Calculated properties

Zr2PO (space group R-3m, no. 166), at 7.5 GPa by PBEsol -> volume 14.2 Å³ per atom
PbAl2SnO6 (space group P4/mmm, no. 123) by MACE-MPA-0 (machine-learned potential) (remark: without LO-TO splitting) -> top optical phonon 679 cm⁻¹
Na2Ta2P3Cl3 (space group Amm2, no. 38) by PBEsol -> energy of formation -0.58 eV per atom
TiSe2O6 (space group P21/c, no. 14), ε_biax = +1.5% in the (100) plane by PBE -> energy relative to the unstrained cell 0.909 meV/atom, mean in-plane stress, positive in tension 0.574 GPa
Co2GeSi (space group P21), -1.2% uniaxial strain along [001] by PBEsol -> lattice constant a 4.497 Å, lattice constant b 4.490 Å, lattice constant c 8.851 Å, density 8.123 g/cm³, mean distance to the nearest neighbour 2.314 Å, shortest distance from Si to its first shell of neighbours 2.288 Å
Y2TaNbO8 (space group C2, no. 5) by PBE -> calculated band gap 3.63 eV
indium monotelluride (space group C2/m, no. 12), (001) plane strained biaxially by +1.5%, remaining dimensions unchanged by LDA (VWN) -> calculated band gap 0.00 eV [measured: unstrained InTe (I4/mcm): band gap 0.22 eV (polycrystal, optical absorption)]
TaNbC2 (space group R-3m, no. 166), ε_biax = +0.75% in the (0001) plane by LDA -> density of states within about 0.2 eV of the Fermi level 0.335 states/eV per atom, mean Fermi velocity 7.568 10⁵ m/s, energy relative to the unstrained cell 2.048 meV/atom, mean in-plane stress, positive in tension 4.728 GPa
LiGaIr4O8 (space group F-43m, no. 216) by LDA -> calculated band gap 0.16 eV
HfMn3Fe3SiGe5 (space group P2, no. 3) by vdW-DF-cx -> calculated band gap 0.00 eV
KNb4O5F (space group P4/mmm, no. 123) by PET-OMat-S (machine-learned potential) -> volume 13.7 Å³ per atom [measured: volume 13.15 Å³/atom (diffraction)]
Ge2BiSbTeSe4 (space group Cm) by PBE -> calculated band gap 0.17 eV